Calculated properties

With r2SCAN, we obtain for Ni₃S₂Se (space group Imm2) a mass density of 5.30 g/cm³, a signed distance to the hull of all other phases (positive above) of 80 meV/atom, an energy of cohesion of 4.08 eV/atom and a density of states at the Fermi energy of 0.77 per eV per atom.
Calculations on Cu₂F₂O (space group Fddd) with HSE06 yield a mean atomic volume of 15.6 Å3/atom.
With r2SCAN+rVV10, we obtain for Ca₂Cl₂O₂ (space group P-3m1) a mass density of 2.54 g/cm³, a signed distance to the hull of all other phases (positive above) of 144 meV/atom and an energy of cohesion of 4.51 eV/atom.
With rev-vdW-DF2, we obtain for AsBiF₂Pb (space group R3m) a mass density of 7.59 g/cm³ and a signed distance to the hull of all other phases (positive above) of 72 meV/atom.
With r2SCAN+rVV10, we obtain for AlGaSe₃ (space group R3m) an E_f of -0.83 eV/atom.
Calculations on boron antimonide (BSb) (space group P6₃mc) with HSE06 yield a calculated band gap Eg of 1.35 eV.
With r2SCAN+U, we obtain for CoTaRe2O5 (space group Pm) an E_f of -1.50 eV/atom.
Calculations on Co₂HfSb₂Zr (space group P-4m2) with r2SCAN yield an E_f of -0.73 eV/atom.
With r2SCAN with the coupling to phonons, we obtain for HfB (space group Cmcm) a r2SCAN Sommerfeld coefficient of 2.48 mJ/(mol K²).
With phonons alone in PBEsol, at 300 K, we obtain for AgHgPd₂ (space group I4/mmm) an electronic mean free path ℓ at room temperature of 60.2 nm.
Calculations on CuNa₂O₄Ti (space group P-1) with derived from displacements and Berry phases for the dielectric response (r2SCAN+U) yield a wavenumber of the lowest infrared-active vibration of 111 cm-1.
With r2SCAN, we obtain for the (001) facet of BNa₃Se₃ (space group P2₁/c) an E_vac − E_VBM of 4.77 eV.
Calculations on Al₇GaN₈ (space group Cm) with r2SCAN yield a LTC in the direction of easiest heat flow at room temperature from the phonon Boltzmann equation at the r2SCAN level of 147.10 W/(m K).
With r2SCAN+rVV10, we obtain for the (10-17) facet of AgTe₃ (space group R-3m) a surface energy per unit area of 0.30 J/m^2.
With Boltzmann equation in r2SCAN+U, we obtain for LiCuO2 (space group C2/m) (temperature: 300) a r2SCAN+U BTE lattice thermal conductivity κ_lat at room temperature, averaged over x, y and z of 15.46 W/(m K), a smallest principal value of the r2SCAN+U lattice thermal conductivity tensor at room temperature of 5.65 W/(m K), a κL,max/κL,min (r2SCAN+U, 300 K) of 5.8, a r2SCAN+U average phonon linewidth-to-frequency ratio at room temperature of 3.6 % and a κC/(κP + κC) at room temperature (r2SCAN+U phonon BTE) of 2.05 %.
With a learned potential, harmonic, on a structure that the potential relaxed and DFT didn't, we obtain for HfZr2TiPt4 (space group Cm) a lowest zone-center optical phonon frequency (MLIP, imaginary shown as negative) of -11 cm-1, a ML-potential frequency of the top Gamma-point phonon excluding the LO shift of 233 cm-1, a MLIP-predicted frequency of the softest cell-doubling mode (negative for an unstable mode) of -14 cm-1, an imaginary soft-mode frequency from an ML potential (most negative value, 0 if none) of -15 cm-1 and a MLIP maximum phonon frequency of 246 cm-1.
With G₀W₀@r2SCAN (with r2SCAN's spin-orbit coupling added), we obtain for anatase hafnium(IV) oxide a calculated direct QP gap (G₀W₀+SOC) of 7.07 eV and a calculated Eg,dir − Eg (G0W0+SOC) of 0.19 eV.
Calculations on the (010) facet of Cu₂SiTe₃ (space group Pnnm) with r2SCAN yield an E_vac − E_VBM of 4.81 eV.
With r2SCAN+rVV10, we obtain for Cs2SnBr2F2 (space group Pnma) an E_f of -2.21 eV/atom.
Calculations on Ni2ZrAl (space group Fm-3m) with r2SCAN yield a net magnetic moment μ of 0.00 μB/atom.
Calculations on CsCuWO4 (space group F-43m) with r2SCAN+U yield a net magnetic moment μ of 0.00 μB/atom.
With r2SCAN, we obtain for CF₂Y₂ (space group P6₃mc) (temperature: 300) an isotropic average of the lattice thermal conductivity tensor at room temperature without isotopic disorder (phonon Boltzmann equation, r2SCAN meta-GGA) of 5.65 W/(m K), a four-phonon scattering fraction for heat-carrying modes at room temperature from the Boltzmann transport equation with r2SCAN of 7.4 % and a thermal-conductivity-weighted median phonon mean free path at room temperature from r2SCAN BTE calculations of 12.3 nm.
Calculations on Ge₄MgS₂ (space group R-3m) (wavelength: 850, thickness: 1500, diameter: 30, bias: 3, gap: HSE06, bands: hse06, electron mobility: 640, hole mobility: 277) with HSE06, with r2SCAN's spin-orbit correction (remark: with an input set by hand) yield a calculated photodiode band gap of 1.13 eV.
With HSE06, we obtain for B₂Ba₃O₁₂Ti₃ (space group P-62m) a mean atomic volume of 12.7 Å3/atom. Measurements on B2Ba3O12Ti3 (P-62m) find a volume of 13.03 Å³/atom (diffraction).
With HSE06, we obtain for O₁₂Rb₂Sb₂UW (space group Pmc2₁) a calculated band gap Eg of 3.68 eV.
Calculations on MgSb₃Sn₃Te (space group Pm-3m) with r2SCAN+rVV10 yield a net magnetic moment μ of 0.00 μB/atom.
With HSEsol, we obtain for CdI (space group R-3m) a calculated band gap Eg of 2.49 eV.
With r2SCAN+rVV10, we obtain for MgO₂Sn (space group Pca2₁) a mean atomic volume of 15.9 Å3/atom.
Calculations on BGaV₂ (space group P6₃/mmc) with PBEsol yield a net magnetic moment μ of 0.00 μB/atom.
Calculations on O₆Sn₂Zr (space group Pnnm) with r2SCAN yield an E_f of -2.47 eV/atom.
Calculations on KNa₂O₄P (space group P-42₁c) with r2SCAN yield a net magnetic moment μ of 0.00 μB/atom.
Calculations on Mg3BeSe4 (space group I-42m) with HSE06 yield a net magnetic moment μ of 0.00 μB/atom.